## BaLaAuSe3 (space group Cmcm)
r²SCAN+rVV10 results
remark: without LO-TO splitting
highest Γ-point phonon frequency: 174 cm⁻¹

## Co23B6 (space group Fm-3m, No. 225)
r²SCAN results
remark: without LO-TO splitting
highest Γ-point phonon frequency: 582 cm⁻¹

## Mg3PtO2(BO3)2 (space group C2/m, No. 12)
r²SCAN results
remark: without LO-TO splitting
highest Γ-point phonon frequency: 1440 cm⁻¹

## TlAgTe (space group Pnma)
r²SCAN+rVV10 results
remark: without LO-TO splitting
highest Γ-point phonon frequency: 137 cm⁻¹

## SrCu2(BO3)2 (space group I4/mcm)
r²SCAN results
remark: has imaginary modes; without LO-TO splitting
highest Γ-point phonon frequency: 1388 cm⁻¹

## AgPtPS2 (space group Cmc21, No. 36)
r²SCAN results
remark: without LO-TO splitting
highest Γ-point phonon frequency: 509 cm⁻¹

## NaInW2O8 (sodium indium tungstate) (space group P2/c, No. 13)
r²SCAN results
remark: without LO-TO splitting
highest Γ-point phonon frequency: 991 cm⁻¹

## RbLiS (space group P4/nmm, No. 129)
r²SCAN results
remark: without LO-TO splitting
highest Γ-point phonon frequency: 393 cm⁻¹

## RbY2CuS4 (space group Cmcm, No. 63)
r²SCAN results
remark: without LO-TO splitting
highest Γ-point phonon frequency: 333 cm⁻¹

## GaPSeS3 (space group P1, No. 1)
r²SCAN results
remark: without LO-TO splitting
highest Γ-point phonon frequency: 537 cm⁻¹

## CuMgAs2O7 (space group P21/c)
r²SCAN results
remark: without LO-TO splitting
highest Γ-point phonon frequency: 963 cm⁻¹

## Ag2NiCr3Se8 (space group R-3m, No. 166)
r²SCAN results
remark: without LO-TO splitting
highest Γ-point phonon frequency: 283 cm⁻¹

## Sr2VN3 (space group C2/c, No. 15)
r²SCAN results
remark: without LO-TO splitting
highest Γ-point phonon frequency: 961 cm⁻¹

## HfP2S6 (space group Fdd2, No. 43)
r²SCAN+rVV10 results
remark: without LO-TO splitting
highest Γ-point phonon frequency: 620 cm⁻¹

## cubic gadolinium oxide
r²SCAN results
remark: without LO-TO splitting
highest Γ-point phonon frequency: 567 cm⁻¹
expt.: highest zone-centre phonon = 569 cm⁻¹ (powder, Raman)

## tavorite lithium iron fluorosulfate
r²SCAN+U results
remark: without LO-TO splitting
highest Γ-point phonon frequency: 1186 cm⁻¹

## B2 potassium bromide
r²SCAN+rVV10 results
remark: without LO-TO splitting
highest Γ-point phonon frequency: 103 cm⁻¹
expt.: KBr (Fm-3m): highest zone-centre phonon = 115 cm⁻¹ (film, far-infrared transmission)

## Sc6MoO12 (space group R-3)
r²SCAN results
remark: without LO-TO splitting
highest Γ-point phonon frequency: 804 cm⁻¹

## La4V5Si4O22 (space group P-1, No. 2)
r²SCAN+U results
remark: without LO-TO splitting
highest Γ-point phonon frequency: 1141 cm⁻¹

## CaTiO3 (calcium titanate) (space group Imma, No. 74)
r²SCAN results
remark: has imaginary modes; without LO-TO splitting
highest Γ-point phonon frequency: 831 cm⁻¹

## SrS2O6 (strontium dithionate) (space group R3, No. 146)
r²SCAN+rVV10 results
remark: without LO-TO splitting
highest Γ-point phonon frequency: 1229 cm⁻¹

## BaMgMnS3 (space group Cmcm)
r²SCAN results
remark: without LO-TO splitting
highest Γ-point phonon frequency: 354 cm⁻¹

## Co3VSe4 (space group R3m, No. 160)
r²SCAN results
remark: has imaginary modes; without LO-TO splitting
highest Γ-point phonon frequency: 337 cm⁻¹

## C4H2N5O6Rb (space group Pc)
r²SCAN+rVV10 results
remark: without LO-TO splitting
highest Γ-point phonon frequency: 3253 cm⁻¹